Computed values

At the r²SCAN level, an Au_Ag center in cubic ZrNi4Ag (space group F-43m) (1 of 4 replaced) shows a unit-cell edge length a of 6.777 Å, a ⟨dNN⟩ (dopant site, 16-fold coordination) of 2.841 Å and a per-atom volume change ΔV/V0 of -0.013 %.

At the r²SCAN level, orthorhombic antiperovskite Sr3SiO shows a unit-cell edge length a of 7.143 Å, a lattice parameter b of 10.09 Å and a lattice constant c of 7.122 Å. When it is measured, a = 7.117 Å (structure determination, on the paper's own axes).

According to HSE06, a Ni_Mg center in wolframite-type magnesium tungstate (space group P2/c) (1 of 8 replaced) has a unit-cell edge length a of 4.682 Å, a lattice parameter b of 5.683 Å, a lattice constant c of 4.915 Å, a ⟨dNN⟩ (dopant site, 6-fold coordination) of 2.082 Å and a per-atom volume change ΔV/V0 of -0.275 %.

At the r2SCAN+D3(BJ) level, TaV2SnS8 (space group P2/m) shows a unit-cell edge length a of 6.051 Å, a lattice parameter b of 3.426 Å, a lattice constant c of 11.49 Å, a mass per unit volume of 4.586 g/cm³, a nearest-neighbor distance averaged over all atoms of 2.426 Å and a cell angle beta (conventional cell) of 90.08 °.